Calculated properties

Compound, Space group, System, Functional, Remark, Result, measured
Ba₂ZnAsSb, "Cmc2₁, orthorhombic", -, PET-OMat-S (machine-learned potential), -, elastic Debye temperature 186.3 K, -
Ag₂CuAl₂ (101̄1) surface, "R3̄m, rhombohedral", t_film = 9.9 Å, LDA, -, calculated band gap 0.00 eV, -
Mg2Ni3O8, C2/m, -, PBEsol, -, energy of formation -1.43 eV per atom, -
KAs, P212121, -, HSE06, -, volume 31.8 Å³ per atom, volume = 34.11 Å³/atom (diffraction)
VMoSiGe3, Cm, -, r2SCAN, -, volume 14.3 Å³ per atom, -
Mg2MnI4Br2, C2/m, -, rVV10, -, bulk modulus 20 GPa, -
InAl₂NAs₂ (010) surface, "Cm, monoclinic", t_film = 5.6 Å, r2SCAN, -, ionization potential 5.24 eV, -
CaFeTaO₅, "C2/c, monoclinic", "neutral O vacancy (site 1 of 3), simulation box of 32 atoms", PBEsol, doubtful, net spin moment of the cell 0.107 μB; largest spin moment on one atom 3.655 μB, -
lutetium(III) fluoride, "Pm3̄m, cubic", "neutral F vacancy, lutetium-rich, 32 atoms/cell", r2SCAN, -, defect formation energy 1.19 eV, -
SrCa₄MgO₆, "C2/m, monoclinic", -, vdW-DF-cx, doubtful, mean electron mass 0.59 electron masses, -
TiNb₂B₂, "P4/mbm, tetragonal", -, MACE-MPA-0 (machine-learned potential), -, lowest optical phonon at the zone centre (negative if imaginary) 162.8 cm⁻¹, -
Co₅CuAl₆, "Cmmm, orthorhombic", "Mn replacing Co (site 3 of 3), dopant: Mn, 10%", BEEF-vdW, doubtful, net spin moment of the cell 1.849 μB, -
platinum ditelluride, "Pa3̄, cubic", "neutral Te vacancy, platinum-rich, 24 atoms/cell", revTPSS, doubtful: it includes the strain energy of another functional's geometry, defect formation energy 1.58 eV, -
MnAl4, -, "(110) film, about 9 Å thick ({210} on the underlying cubic axes), with In for the outermost Al", PBEsol+DMFT, -, calculated band gap 0.00 eV, -
TaNb₂ (001) surface, "I4/mmm, tetragonal", t_film = 14.8 Å, HISS+SOC, doubtful: it includes the strain energy of another functional's geometry, surface energy 2.53 J/m², -
InSbCl₆, "P312, trigonal", "neutral He interstitial, 24-atom cell, chemical potentials of the pure elements", HSE06+D3(BJ), doubtful: it includes the strain energy of another functional's geometry, defect formation energy 0.20 eV, -
In3Ga2P3Sb2, Cm, -, PET-OMat-S (machine-learned potential), -, energy of formation -0.18 eV per atom, -
MgZn₂S₃, "Pmn2₁, orthorhombic", "Sb replacing S (next to 1 Mg and 3 Zn), 1 of 12 replaced", HSE06, -, calculated widest gap near the Fermi level 1.658 eV; calculated gap between filled and empty levels 0.000 eV, -
YCu₇O₁₂, "Im3̄, cubic", "neutral O vacancy, simulation box of 40 atoms", SOGGA11, -, density of states within about 0.4 eV of the Fermi level 0.463 states/eV per atom, -
Li₄CuNBr₂, "Immm, orthorhombic", "S replacing Br, 1 of 10 replaced", r²SCAN+D3(BJ), -, net spin moment of the cell 1 μB; largest spin moment on one atom 0.120 μB, -
K2NiF4-type Ba₂ZrO₄, -, "C replacing O (next to 2 Zr), 1 of 20 replaced", PBEsol, -, net spin moment of the cell 2 μB, -
Sc₂RuNi, "Fm3̄m, cubic", "Zr replacing Sc, 1 of 16 replaced", PBEsol, -, substitution energy -0.04 eV, -
Pt₂Ni₃Sn₄, "P3m1, trigonal", "neutral Ni vacancy (next to 2 Pt and 6 Sn), simulation box of 36 atoms", HISS, -, density of states within about 0.4 eV of the Fermi level 0.304 states/eV per atom, -
Ca3Pt3NiPd2Ge6, F222, -, PBEsol, doubtful: the cell and its end members may not have kept one structure, energy of mixing from CaPtPdGe2 and CaPtNiGe2 in the I-4m2 structure -6.042 meV/atom, -
Ca₂AuCuP₂, "P6̄m2, hexagonal", "neutral P vacancy (next to 3 Cu), 24-atom cell, chemical potentials of the pure elements", LDA, doubtful: it includes the strain energy of another functional's geometry, defect formation energy 4.00 eV, -
super-Cmcm indium monoantimonide, -, -, HSE06, -, density of states within about 0.4 eV of the Fermi level 0.285 states/eV per atom, -
Co₅NiAg₂, "Cm, monoclinic", "neutral Co vacancy (site 2 of 5), simulation box of 24 atoms", r2SCAN, -, density of states within about 0.4 eV of the Fermi level 0.848 states/eV per atom; spin polarisation near the Fermi level -68.17 %; net spin moment of the cell 28.19 μB; largest spin moment on one atom 1.965 μB, -
LaNbPO (100) surface, "P4/nmm, tetragonal", t_film = 12.0 Å, PBEsol, -, density of states within about 0.2 eV of the Fermi level 0.412 states/eV per atom, -
LaZrAs, P4/nmm, -, PET-MAD-S 1.6 (machine-learned potential), -, volume 24.7 Å³ per atom, -
HoVO4, I41/amd, -, r2SCAN, -, largest spin moment on one atom 3.933 μB, -
Pt2In3, P-3m1, "Fe substituting for In (6-fold site), 1 in 18", HSE06, doubtful: it includes the strain energy of another functional's geometry, substitution energy 0.69 eV, -
Ba2RuO2Se2, C2/m, -, PBEsol, -, bulk modulus 57 GPa, -